First-principles data

Crystal  Space group  Case  Functional  Remark  Result  measured
fcc ruthenium metal  -  -  PBEsol  -  volume 13.4 Å³/atom  Ru (P63/mmc): volume = 13.57 Å³/atom (diffraction)
Sr2NbInO6  Fm-3m  -  PBE  -  calculated band gap 3.64 eV  -
In2Ga2As3P  P3m1  -  vdW-DF-cx  -  formation energy -0.24 eV/atom  -
MgZr2O5  Cmcm  +0.75% biaxial strain in the (001) plane  PBE  doubtful  hole mass (harmonic mean over directions) 1.132 m_e  -